Calculations on Ge₇Si₄C₃ (R3m) with DFT (PBEsol) yield a density of states within about 0.4 eV of the Fermi level of 0.127 states/eV per atom.

With GFN1-xTB (tight binding), we obtain for 4H-Ge (+1% uniaxial strain along [0001]) a volume of 24.5 Å³ per atom. In the lab, unstrained Ge (Fd-3m) shows a volume of 22.64 Å³/atom (298 K, diffraction).

Calculations on KInSe (P2₁/m) (on the lattice of KInPo) with PET-MAD-S 1.6 (machine-learned potential) yield a shear modulus (Hill average) of 5.69 GPa, a Young's modulus (Hill average) of 11.51 GPa, a Poisson's ratio (Hill average) of 0.012, a longitudinal speed of sound in a polycrystal of 1.861 km/s, a transverse speed of sound in a polycrystal of 1.308 km/s and an elastic Debye temperature of 124.9 K.

With r2SCAN meta-GGA, we obtain for PdTaF₆ (Fm3̄m) (at 2 GPa) a volume of 18.9 Å³ per atom.

Calculations on PtNi₂Si₄ (R3̄m) with DFT (PBEsol) yield a volume of 13.5 Å³ per atom.

Calculations on NiSiP₂ (P4̄m2) (C222 order) with BEEF-vdW yield a density of states within about 0.4 eV of the Fermi level of 0.414 states/eV per atom.

With DFT (PBEsol), we obtain for BaGe₄O₉ (P321) (-0.8% biaxial strain in the (11-20) plane) a volume of 13.1 Å³ per atom. Measurements on unstrained BaGe4O9 (P3) find a volume of 13.17 Å³/atom (diffraction).

With revTPSS, we obtain for ordered Sn₀.₂Ge₀.₂Si₀.₆ (C2/m) a hole mass (harmonic mean over directions) of 0.151 m_e.